When cubic ordered Cd₀.₅Zn₀.₅Ga₂O₄ (space group F4̄3m) is calculated with MACE-MPA-0+D3(BJ) (machine-learned potential), the shear modulus (Hill average) is 60.28 GPa, the Young's modulus (Hill average) is 161.2 GPa, the elastic constant C11 is 210.5 GPa, the elastic constant C12 is 142.7 GPa, the elastic constant C44 is 88.54 GPa and the Poisson's ratio (Hill average) is 0.337.

When trigonal TaSiC₂ (space group P3m1) (-2.4% uniaxial strain along [0001]) is calculated with DFT (PBEsol), the lattice constant a is 3.236 Å, the lattice constant c is 10.62 Å, the density is 8.033 g/cm³, the mean distance to the nearest neighbour is 1.943 Å, the shortest distance from C to its first shell of neighbours is 1.852 Å and the longest distance from C to its first shell of neighbours is 2.126 Å.

We ran RPBE on rhombohedral ordered NiGe₀.₂₅Si₀.₇₅ (space group R3) (-0.5% biaxial strain in the (11-20) plane) and found that its density of states within about 0.2 eV of the Fermi level is 0.376 states/eV per atom, its energy relative to the unstrained cell is 0.491 meV/atom and its mean in-plane stress, positive in tension is -1.236 GPa.

We ran DFT (PBE) on tetragonal Co₂Pd (space group I4/mmm) and found that its Drude plasma energy (along c) is 5.315 eV, its resistivity times mean free path, ρλ (mean over directions) is 7.292 10⁻¹⁶ Ω m², its resistivity times mean free path, ρλ (in the basal plane) is 6.041 10⁻¹⁶ Ω m² and its resistivity times mean free path, ρλ (along c) is 12.45 10⁻¹⁶ Ω m².

When orthorhombic SrAl₂HfO₆ (space group Imm2) (-4.5% uniaxial strain along [100], other dimensions held) is calculated with HSE06@PBE, the calculated band gap is 5.98 eV.

We ran optB88-vdW on hexagonal Rb₂CdHfSe₄ (space group P6̄m2) (+0.75% biaxial strain in the (0001) plane) and found that its calculated band gap is 0.00 eV.

When beta-NiZn (space group Pm3̄m) is calculated with SevenNet-l3i5 (machine-learned potential), the volume is 12.0 Å³ per atom. In experiments on it, the volume is 12.30 Å³/atom (diffraction).

When NaIn (space group Fd-3m) is calculated with PET-OMat-S (machine-learned potential), the formation energy is -0.14 eV per atom.

When Ru2Ir5Co5 (space group P3m1) (+1% biaxial strain in the (10-10) plane) is calculated with PET-OMat-S (machine-learned potential), the volume is 13.3 Å³ per atom.

We ran DFT (PBE) on rhombohedral NbTaCSi (space group R3m) and found that its formation energy is -0.42 eV per atom.

We ran DFT (PBEsol) on Mo6PbS8 (space group R-3) (+2.4% biaxial strain in the (0001) plane, other dimensions held) and found that its mean distance to the nearest neighbour is 2.432 Å, its shortest distance from Mo to its first shell of neighbours is 2.381 Å and its longest distance from Mo to its first shell of neighbours is 2.727 Å.

When CaHgGeSb2 (space group P-6m2) (-2.4% biaxial strain in the (0001) plane) is calculated with PET-OMAD-S (machine-learned potential) (remark: doubtful: it relaxed to a cell whose proportions differ from the given one's by over 8%), the energy relative to the unstrained cell is 7.360 meV/atom and the mean in-plane stress, positive in tension is -1.520 GPa.

When orthorhombic LiLaI₄ (space group Pmc2₁) is calculated with DFT-LDA, the volume is 35.7 Å³ per atom.

When tetragonal Tl₂MnGeTe₄ (space group I4̄2m) (+1.2% biaxial strain in the (001) plane) is calculated with SevenNet-0 (machine-learned potential), the energy relative to the unstrained cell is 0.995 meV/atom and the mean in-plane stress, positive in tension is 0.403 GPa.

When trigonal CdGeSb₂Te₅ (space group P3m1) (-1% biaxial strain in the (0001) plane) is calculated with rev-vdW-DF2, the lattice constant a is 4.277 Å, the lattice constant c is 17.07 Å, the density is 6.549 g/cm³, the mean distance to the nearest neighbour is 3.006 Å, the shortest distance from Cd to its first shell of neighbours is 3.015 Å and the longest distance from Cd to its first shell of neighbours is 3.028 Å.

We ran r2SCAN meta-GGA on cubic Ag₃Al (space group Fm3̄m) and found that its calculated band gap is 0.00 eV.